Calculated properties

Calculations on Al8N4AsP3 (#8) (+0.75% axial strain in the [010] direction) with DFT-r2SCAN yield an average volume per atom of 14.9 A^3/atom. Calculations on PdTeO3 (#11) (biaxially strained by -1% in the (001) plane) with GW (G0W0@r2SCAN) yield a theoretical E_gap of 1.61 eV. Calculations on Pt5Ga3 (#55) with r2SCAN+SOC yield an average DOS within approximately ±0.4 eV of the Fermi level of 0.288 states/eV per atom. With DFT-HSE06, we obtain for In5AlP3Sb3 (#38) (with the lattice vectors of In5AlAs3Sb3) a theoretical E_gap of 0.00 eV. Calculations on Na3NbS2Se2 (#35) with vdW-DF-C09 yield an average volume per atom of 41.2 A^3/atom. Calculations on C2HgN2S2 (#12) with r2SCAN+D4 yield an average volume per atom of 19.4 A^3/atom. Experimentally, C2HgN2S2 (C2/m) has a volume of 20.12 Å³/atom (diffraction). With MS-PBEl, we obtain for L12 VRh3 (biaxially strained by +1.6% in the (001) plane) an average volume per atom of 13.7 A^3/atom. In the lab, unstrained VRh3 (Pm-3m) shows a volume of 13.66 Å³/atom (diffraction). Calculations on Hf2Nb2C3 (#12) with DFT-PBEsol yield an average DOS within approximately ±0.2 eV of the Fermi level of 0.302 states/eV per atom. With DFT-HSE06, we obtain for delafossite AgInO2 (#166) an average electron effective mass of 0.32 m₀. With DFT-HSE06, we obtain for NaNi2Ga (P63/mmc) an average DOS within approximately ±0.2 eV of the Fermi level of 0.274 states/eV per atom, an isotropic shear modulus μ (Hill approximation) of 23.51 GPa, an E_VRH of 58.23 GPa, an elastic constant C11 of 133.0 GPa, an elastic constant C12 of 37.19 GPa and an elastic constant C13 of 3.03 GPa. Calculations on HfMnCoPt (#47) with optB86b-vdW yield a net magnetic moment μ of 0.94 μB per atom. Calculations on Zn4InAlO7 (P63/mmc) (-2.4% uniaxial strain along [1-100]) with DFT (LDA) yield a theoretical E_gap of 1.38 eV. Calculations on Cs5CoSO2 (#123) with LDA+U yield an average volume per atom of 32.4 A^3/atom. With DFT-PBEsol, we obtain for Al3B3N3SbP2 (#157) (biaxially strained by +1.5% in the (0001) plane) an average volume per atom of 12.6 A^3/atom. With DFT-r2SCAN, we obtain for rhombohedral Lu6MoO12 (R-3) (-3% uniaxial strain along [0001]) a theoretical E_gap of 2.13 eV. Calculations on Nb2SSi (#194) with DFT-PBEsol yield an elastic constant C33 of 256.0 GPa, an elastic constant C44 of 151.1 GPa, a ν_H of 0.322, a longitudinal sound velocity v_l (polycrystalline) of 6.487 km s⁻¹, a v_t (polycrystal) of 3.325 km s⁻¹ and an elastic Debye temperature θ_D of 441.9 K. Calculations on KYO2 (#194) (at a pressure of 10 GPa) with DFT-r2SCAN yield an average volume per atom of 14.6 A^3/atom. Calculations on LaZr (#221) with r2SCAN+SOC yield a theoretical E_gap of 0.00 eV. With DFT (LDA), we obtain for CoPt2Ni3Si6 (#99) a theoretical E_gap of 0.00 eV. Calculations on HfO2 (#31) with M06-2X yield a theoretical E_g^dir of 8.870 eV. As measured, HfO2 (monoclinic, P21/c) has a smallest direct gap of 5.61 eV (powder, 300 K, diffuse reflectance). Calculations on Cu2PbS3 (#9) with WC yield an average DOS within approximately ±0.4 eV of the Fermi level of 0.541 states/eV per atom. Calculations on Sn4SiCGe4 (#1) (at a pressure of 4 GPa) with BLYP (remark: doubtful: the gap is so narrow that the bands may be crossed or inverted) yield a theoretical E_gap of 0.04 eV. With B3LYP, we obtain for C6H4BrNO (#4) a theoretical E_gap of 2.86 eV. Calculations on Nb4MnRu (#51) with MACE-MPA-0 (machine-learned potential) yield a ΔH_f of -0.14 eV per atom.